PBEsol gives manganese diboride (P6/mmm) a largest atomic moment of 2.06 μB, a magnetisation of 0.00 T, a size of the spin polarisation at Fermi level of 0.00 % and a lead of parallel spins over the best other order of -50 meV per magnetic atom. Measurements on it find an ordered moment of 2.6 μB (powder, for Mn, neutron diffraction) and a saturation moment per atom of 0.0833 μB (AlB2 type, bulk magnetic measurements).

PBEsol gives B1 calcium monotelluride (compare: elements) a volume in PBEsol of 31.17 Å³ per atom and a formation energy in PBEsol of -1.661 eV per atom. In experiments on it, the volume is 31.93 Å³/atom (diffraction) and the formation enthalpy is -263.6 kJ/mol (B1, 298.15 K).

r2SCAN gives the (1 0 2) face of Li-Fe-Ir-Ga compound LiFe2Ir4Ga (I4_1/amd) a work function of 4.73 eV.

r2SCAN gives yttrium oxysulphate (C2/c) a hole self-trapping energy of 0.83 eV and a depth of the self-trapped hole's level of 2.31 eV.

r2SCAN+rVV10 gives the (102) surface of Ba2NiScSbO3 (P4/nmm) (no spin) (remark: perhaps lowered by a distortion) a surface energy of 0.88 J/m².

r2SCAN predicts that trizinc divanadate (P4_332) has a depth of the self-trapped hole's level of 0.45 eV and a hole self-trapping energy of 0.08 eV.

r2SCAN+rVV10 predicts that the (1 3 1) face of calcium bismuth sulfide Ca6Bi2S3 (C2/m) has a surface energy of 0.47 J/m².

HSE06 predicts that Zn8(NH2)3(OH)2F11 (P1) has a net moment of 0.00 μB per atom.

HSE06 gives Pb2TiOF6 (P1) a theoretical band gap of 5.40 eV.

r2SCAN predicts that the Sc-Pd-Sn compound Sc3Pd4Sn (Im-3m) has a volume of 17.8 Å³ per atom.

r2SCAN predicts that the niobium indium carbide Nb3InC2 (P6_3/mmc) has a net moment of 0.00 μB per atom.

r2SCAN predicts that the (1 0 1) face of baddeleyite-type titanium(IV) oxide has a surface energy of 1.11 J/m². Measurements on TiO2 (rutile, P42/mnm) find a mean surface energy of 2.2 J/m² (surface enthalpy).

RPBE gives the (100) surface of Y4Pa3Bi7 (C2/m) (slab: large) an adsorption energy of CO by RPBE of -0.53 eV.

r2SCAN+U predicts that the calcium cobalt oxide Ca2Co3O8 (P2/c) has a net moment of 0.00 μB per atom.

r2SCAN gives Hf3TiO8 (P-1) a bulk modulus of 191 GPa.

HSE06+D3 predicts that KCu2PS4 (I-42m) has a theoretical band gap of 2.36 eV.